When tetragonal Ba$_{4}$ZnTiTa$_{2}$O$_{12}$ [P4/mmm] is calculated with r2SCAN, the average volume per atom is 13.4 Å³/atom.
When LaNiSiH [P3m1] is calculated with r2SCAN, the formation energy from the elements is -0.67 eV/atom.
When tetragonal NaB$_{5}$C [P4mm] is calculated with r2SCAN, the mass per unit volume is 2.21 g/cc, the energy relative to the most stable decomposition products is 10 meV per atom and the cohesive energy is 5.85 eV/atom.
When SrHgO2 [R-3m] is calculated with r2SCAN, at 300 K with vibrations, the mean atomic volume at T = 300 K (r²SCAN, lattice vibrations included) is 20.42 Å³/atom. In experiments on SrHgO2 (P3221), the volume is 20.14 Å³/atom (diffraction).
We ran r2SCAN+rVV10 on CsSiPTe [C2/m] and found that its calculated minimum direct energy gap is 1.48 eV.
We ran evGW0 on alpha-osmium tetraphosphide [P2$_{1}$/c] and found that its calculated band-gap energy is 1.17 eV. As measured, it has a band gap of 0.4 eV (r, CdP4 type, powder, 300 to 500 K, thermal gap, twice the resistivity activation energy, resistivity vs temperature).
We ran r2SCAN+rVV10 on tetragonal Na$_{2}$FeGaTe$_{4}$ [I-42m] and found that its maximum local magnetic moment is 3.60 μB, its saturation magnetisation μ_0M_s is 0.00 T and its energy gain of the FM state over the most stable alternative spin configuration is -51.7 meV per magnetic atom.
We ran DD-r2SCANH with spin-orbit coupling on orthorhombic Cs$_{2}$SnS$_{3}$ [Cmcm] and found that its calculated band-gap energy is 3.02 eV.